At the r²SCAN+D3(BJ)-ATM level, a sheet of ZrSSe (space group Pmn21) (1 layer) shows a calculated bandgap of 1.09 eV. As measured, ZrSSe (P-3m1) has a band gap of 1.46 eV (single crystal, n-type, approximate).
At the r²SCAN+D3(BJ)-ATM level, the PdSr<sub>2</sub> (100) surface (space group I4/mcm) (7.4-Å-thick slab) shows a calculated bandgap of 0.00 eV.
According to PBEsol, the Ir<sub>2</sub>Sc<sub>3</sub>Mg (110) surface (space group P4/mmm) (4.4-Å-thick slab) has a calculated bandgap of 0.00 eV.
According to HSE06, the (010) surface of In3P2As (space group Cc) (6.3 Å film) has a calculated bandgap of 1.23 eV.
According to HISS, BaCoTe2O8 (space group C2/m) has a calculated bandgap of 3.78 eV.
At the N12-SX level, the (110) surface of Cs2LuAgF6 (space group Fm-3m) (6.4 Å film) shows a calculated bandgap of 4.08 eV.
At the HISS level, AlCoTi (space group I4mm) shows a calculated bandgap of 0.00 eV.
At the r2SCAN level, the IrMgGe (10-10) surface (space group P-62m) (11.4-Å-thick slab) shows a calculated bandgap of 0.00 eV.
At the HSE06 level, Ag<sub>2</sub>B<sub>2</sub>SSe<sub>3</sub> (space group C2) shows a calculated bandgap of 2.65 eV.
According to BLYP, the Sn<sub>3</sub>CdSe<sub>4</sub> (110) surface (space group P4/mmm) (14.7-Å-thick slab) has a calculated bandgap of 0.00 eV.
At the HSE06 level, the CoRh<sub>2</sub>Se<sub>6</sub> (100) surface (space group C2/m) (9.1-Å-thick slab) shows a calculated bandgap of 0.00 eV.
According to HSE06, a slab cut parallel to the (110) plane of ZrTe (roughly 10 angstroms thick) has a calculated bandgap of 0.00 eV.
According to PBEsol, Al<sub>2</sub>NiCo<sub>2</sub>IrTi<sub>2</sub> (space group P-4m2) has a calculated bandgap of 0.00 eV.
At the HSE06+D3(BJ) level, In<sub>2</sub>Sb<sub>2</sub>TeS<sub>5</sub> (space group Cm) shows a calculated bandgap of 1.10 eV.
At the r2SCAN level, Ti8Mn2CoRh5 (space group I4/mmm) shows a calculated bandgap of 0.00 eV.
According to HSE06+D3, Y<sub>2</sub>Li<sub>2</sub>I<sub>5</sub>Br<sub>3</sub> (space group Cm) has a calculated bandgap of 3.38 eV.
At the HSE06 level, Pd<sub>2</sub>GdSiGe (space group Cmcm) shows a calculated bandgap of 0.00 eV.
At the HISS level, the (100) surface of SrNbO3 (space group Pnma) (5.7 Å film) shows a calculated bandgap of 0.00 eV.
According to HSE06, the Pt<sub>6</sub>Mg<sub>5</sub>Ca (010) surface (space group Cmmm) (19.1-Å-thick slab) has a calculated bandgap of 0.00 eV.
According to HISS, the InAu<sub>5</sub>Ca<sub>4</sub> (110) surface (space group P4/mmm) (7.6-Å-thick slab) has a calculated bandgap of 0.00 eV.
At the HSE06+D3(BJ) level, AsP (space group C2/m) shows a calculated bandgap of 0.00 eV. Experimentally, AsP (alloy, Cmce) has a band gap of 0.23 eV (FTIR absorption).
According to TASK, the (110) surface of SrCaSn (space group F-43m) (16.3 Å film) has a calculated bandgap of 1.08 eV.
At the vdW-DF level, a (110) film of Ru2Co2NiSi10 (about 9 Å thick (on the ordered crystal's own axes), with Ir for the outermost Co) shows a calculated bandgap of 0.00 eV.
According to HSE06, the (11-20) surface of Mg4Pt2InAl (space group P-6m2) (9.0 Å film) has a calculated bandgap of 0.00 eV.